Simulation summary

When ludlockite PbFe₄As₁₀O₂₂ (+1% biaxial strain in the (001) plane) is calculated with hybrid DFT (HSE06) (remark: not the ground state), the largest spin moment on one atom is 4.205 μB.
We ran DFT (r2SCAN) on Ag₂Cu₃ (space group No. 166) and found that its theoretical band gap is 0.00 eV.
When C54 TiGe₂ (+1% biaxial strain in the (010) plane) is calculated with PET-OMAD-S (machine-learned potential), the volume is 15.7 Å³ per atom. Experimentally, unstrained TiGe2 (Fddd) has a volume of 15.97 Å³/atom (diffraction).
We ran DFT (PBEsol) on phi-AgIn2 (space group I4/mcm) (+1.5% uniaxial strain along [001]) (remark: doubtful: the k-mesh, or the interpolation on it, may be too coarse) and found that its energy relative to the unstrained cell is 0.621 meV/atom and its uniaxial stress, positive in tension is 1.077 GPa.
When Nb₄VRh₅ (space group No. 123) is calculated with GAM, the volume is 15.6 Å³ per atom.
We ran DFT (PBEsol) on AuCu2AsSe4 (space group P-42m) and found that its density of states within about 0.2 eV of the Fermi level is 0.615 states/eV per atom.
When C₁₄H₈Fe₂N₆O₄S₄ (space group No. 2) (at 8 GPa) is calculated with DD-RSH-CAM, the theoretical band gap is 3.41 eV.
When ZrSi₅C₆ (space group No. 115) is calculated with GFN1-xTB (tight binding), the volume is 12.1 Å³ per atom.
When ScTaPt4Ga2 (space group P-6m2) is calculated with MACE-MPA-0 (machine-learned potential), the bulk modulus is 179 GPa.
When MnCoNi2 (space group Pmmm) is calculated with DFT (PBEsol), the lattice constant a is 2.462 Å, the lattice constant b is 3.503 Å, the lattice constant c is 4.940 Å, the density is 9.012 g/cm³, the mean distance to the nearest neighbour is 2.439 Å and the shortest distance from Ni to its first shell of neighbours is 2.417 Å.
We ran DFT (r2SCAN) on LaNiCoSn₂ (space group No. 129) and found that its density is 8.024 g/cm³, its mean distance to the nearest neighbour is 2.704 Å, its lattice constant a is 4.496 Å, its lattice constant c is 10.11 Å and its mean distance from the Co site to its 4 nearest neighbours is 2.564 Å.
We ran PET-OMat-S (machine-learned potential) on C14 Mo₂Co₃Si (on the lattice of Mn2Co3Si) and found that its elastic constant C44 is 124.7 GPa, its Poisson's ratio (Hill average) is 0.257, its longitudinal speed of sound in a polycrystal is 6.850 km/s, its transverse speed of sound in a polycrystal is 3.920 km/s and its elastic Debye temperature is 567.8 K.
When CaCePd₂As₂ (space group No. 51) is calculated with DFT (PBEsol), the largest spin moment on one atom is 0.238 μB, the density of states within about 0.4 eV of the Fermi level is 2.139 states/eV per atom and the spin polarisation near the Fermi level is 13.22 %.
When Cs4Se2TeS3 (space group P1) (P1 order with 75% unlike pairs) is calculated with hybrid DFT (HSE06) (remark: doubtful: a label or description may not fit the structure that was computed), the theoretical band gap is 1.84 eV.
We ran WC on WIr₂Co (space group No. 38) and found that its magnetic moment is 0.14 μB per atom.
We ran DFT (PBEsol) on In7GaSb8 (space group P-4m2) (+1.6% uniaxial strain along [110]) and found that its volume is 34.1 Å³ per atom.
When CmS₂ (space group No. 11) (-0.8% uniaxial strain along [001]) is calculated with DFT (PBEsol), the volume is 19.5 Å³ per atom.
When Hg4SSeTe2 (space group I-4) is calculated with MACE-MPA-0 (machine-learned potential) (remark: without LO-TO splitting), the highest zone-center phonon is 204 cm⁻¹.
When In₄Ga₃AlAs₈ (space group No. 115) (-3% uniaxial strain along [110]) is calculated with DFT (r2SCAN), the theoretical smallest direct gap is 0.418 eV.
We ran DFT (r2SCAN) on Ti₃NbSi₂ (space group No. 67) and found that its density of states within about 0.4 eV of the Fermi level is 0.573 states/eV per atom and its energy relative to the Fmm2 order is 8.155 meV/atom.
When CsAlS₂ (space group No. 15) is calculated with AM05, the electron effective mass is 0.33 electron masses.
We ran rVV10 on C10H10FeN4O10 (space group P-1) (at 1.5 GPa) and found that its magnetic moment is 0.11 μB per atom.
When Y₂Co₄In₃ (space group No. 164) is calculated with AM05, the density of states within about 0.2 eV of the Fermi level is 0.516 states/eV per atom, the spin polarisation near the Fermi level is 20.71 % and the largest spin moment on one atom is 1.036 μB.
When Zn₂SbTi₃O₈ (space group No. 166) (-1% biaxial strain in the (10-10) plane) is calculated with hybrid DFT (HSE06), the density of states within about 0.4 eV of the Fermi level is 0.209 states/eV per atom.
When MgBe₃Ge₄P₈ (space group No. 5) (-2.25% biaxial strain in the (001) plane) is calculated with DFT (PBEsol) (remark: doubtful: two programs disagree under PBEsol), the energy relative to the unstrained cell is 10.88 meV/atom.
We ran r²SCAN+SOC on Ca2VO4 (space group Pbam) (spins ferromagnetic) and found that its magnetic moment is 0.14 μB per atom.
When NiRu₇ (space group No. 225) is calculated with GFN1-xTB (tight binding), the longitudinal speed of sound in a polycrystal is 5.534 km/s, the transverse speed of sound in a polycrystal is 3.241 km/s and the elastic Debye temperature is 445.3 K.
We ran rev-vdW-DF2 on orthorhombic CuGeO₃ (+3% shear strain between [001] and [100]) and found that its density of states within about 0.2 eV of the Fermi level is 0.250 states/eV per atom, its spin polarisation near the Fermi level is -42.93 %, its largest spin moment on one atom is 0.591 μB, its energy relative to the unstrained cell is 0.808 meV/atom and its shear stress is 0.685 GPa.
When AgSbS16F6 (space group C2/c) is calculated with DFT (LDA), the volume is 19.4 Å³ per atom. In experiments on it, the volume is 21.92 Å³/atom (diffraction).
When Sc₂Ag₂Cu₂InGa (space group No. 115) is calculated with DFT (LDA), the theoretical band gap is 0.00 eV.
When Y₂Fe₈SiGe (space group No. 71) is calculated with DFT (PBEsol), the density of states within about 0.4 eV of the Fermi level is 0.718 states/eV per atom, the spin polarisation near the Fermi level is -13.50 % and the largest spin moment on one atom is 1.851 μB.
We ran BEEF-vdW on Ta₂Ru₅Co (space group No. 123) (+3% biaxial strain in the (100) plane) and found that its density of states within about 0.2 eV of the Fermi level is 1.196 states/eV per atom.